Calculated properties

Within PBEsol, ordered Ca₀.₅Sr₀.₅SnO₃ [P4/mmm] is found to have an electron band mass of 0.21 m_0. Within MACE-MPA-0 (machine-learned potential), O2 V1 [I4/m] (remark: doubtful: it relaxed to a cell whose proportions differ from the given one's by over 8%) is found to have a volume per atom of 13 A^3/atom. In the lab, O2 V1 (P21/c) shows a volume of 9.79 Å³/atom (diffraction). Within PBEsol, a sheet of Te2 V1 (remark: doubtful) is found to have a net magnetic moment μ of 0.2 μB per atom. ordered GeS₀.₂Se₀.₄Te₀.₄ [Cm] was studied in PET-OMat-S (machine-learned potential), where its volume per atom equals 25 A^3/atom. Lu1 O3 Sc1 [R3̄c] was studied in PBE, where its E_form equals -3.4 eV atom⁻¹. Within r2SCAN, Co1 Ge1 Pt1 Si1 [Pmn2₁] is found to have an electronic density of states near the Fermi level (within about 0.2 eV) of 0.175 states/eV per atom. Within GFN1-xTB (tight binding), Ge [Im3̄m] (under 0.5 GPa pressure) is found to have a bulk elastic modulus of 108 GPa. Measurements on Ge (diamond, Fd-3m) at ambient pressure find a bulk modulus of 75 GPa (300 K). Within PBE, cubic perovskite PbSnO₃ (remark: without LO-TO splitting) is found to have an ω_max(Γ) of 636 cm^-1.